Simulation summary

With hybrid DFT (HSE06), we obtain for chalcopyrite AgGaS2 in I-42d (+1% uniaxial strain along [100]) a mean atomic volume of 21.8 Å³ per atom. Measurements on unstrained AgGaS2 (I-42d) find a volume of 21.30 Å³/atom (diffraction).
With MS0, we obtain for tetragonal Ta2Pt in No. 139 a mean atomic volume of 16.4 Å³ per atom.
Calculations on orthorhombic ScTe2 in No. 71 (+1% uniaxial strain along [010]) with DFT (PBEsol) yield a mean atomic volume of 26.1 Å³ per atom.
With SevenNet-0 (machine-learned potential), we obtain for rhombohedral Ga4Al2PSb5 in No. 146 (-3% biaxial strain in the (10-10) plane) a mean atomic volume of 27.8 Å³ per atom.
With rMS-RPBEl, we obtain for cubic NaAu3TiTe4 in No. 215 a mean atomic volume of 30.3 Å³ per atom.
With MACE-MPA-0 (machine-learned potential), we obtain for VNbWRu3 in P4mm a mean atomic volume of 15.0 Å³ per atom.
Calculations on hexagonal LuTe in No. 187 with OFR2 yield a mean atomic volume of 26.8 Å³ per atom. Measurements on LuTe (Fm-3m) find a volume of 26.48 Å³/atom (diffraction).
With SevenNet-0 (machine-learned potential), we obtain for tetragonal MnNi6In in No. 123 a mean atomic volume of 12.0 Å³ per atom.
With rev-vdW-DF2, we obtain for trigonal Ga7AlTeSe7 in No. 156 (at 4 GPa) a mean atomic volume of 23.2 Å³ per atom.
Calculations on monoclinic In3GaAl6As6Sb4 in No. 5 with DFT (r2SCAN) yield a mean atomic volume of 27.1 Å³ per atom.
Calculations on rhombohedral V4NbCN4 in No. 160 with MACE-MPA-0 (machine-learned potential) yield a mean atomic volume of 9.1 Å³ per atom.
With PET-OMat-S (machine-learned potential), we obtain for orthorhombic Mo3C in No. 62 a mean atomic volume of 12.9 Å³ per atom.
Calculations on orthorhombic Nb2ZrTaW4Si4 in No. 38 with optB88-vdW yield a mean atomic volume of 15.9 Å³ per atom.
With DFT (PBEsol), we obtain for L12 Fe3Ga in No. 221 (-0.75% uniaxial strain along [111]) a mean atomic volume of 11.6 Å³ per atom. Experimentally, unstrained Fe3Ga (Pm-3m) has a volume of 12.45 Å³/atom (diffraction).
With hybrid DFT (HSE06), we obtain for tetragonal Li3BiO4 in No. 121 a mean atomic volume of 11.9 Å³ per atom.
With r2SCAN+rVV10, we obtain for trigonal Mn6SiC2F6 in No. 162 a mean atomic volume of 12.0 Å³ per atom.
Calculations on orthorhombic HfCoNiSi2 in No. 66 (+2.4% biaxial strain in the (001) plane) with MACE-MPA-0 (machine-learned potential) yield a mean atomic volume of 14.0 Å³ per atom.
Calculations on cubic Nb6InGa in No. 200 with DFT (r2SCAN) yield a mean atomic volume of 17.9 Å³ per atom.
Calculations on triclinic Rb4AuI2Cl in No. 2 with DFT (PBEsol) yield a mean atomic volume of 43.5 Å³ per atom.
With DFT (r2SCAN), we obtain for orthorhombic BaSnBi2 in No. 63 (+2% biaxial strain in the (100) plane) a mean atomic volume of 35.7 Å³ per atom.
Calculations on cubic Pt7Al in No. 225 with hybrid DFT (HSE06) yield a mean atomic volume of 14.9 Å³ per atom.
Calculations on rhombohedral TiNb2CrN4 in No. 160 with hybrid DFT (HSE06) (remark: doubtful) yield a mean atomic volume of 9.8 Å³ per atom.
With r2SCAN+D3(BJ)-ATM, we obtain for LaY4 in I4/m a mean atomic volume of 33.5 Å³ per atom.
With DFT (r2SCAN), we obtain for monoclinic Sr2Ni2As2N in No. 12 (+2% uniaxial strain along [001]) a mean atomic volume of 19.1 Å³ per atom.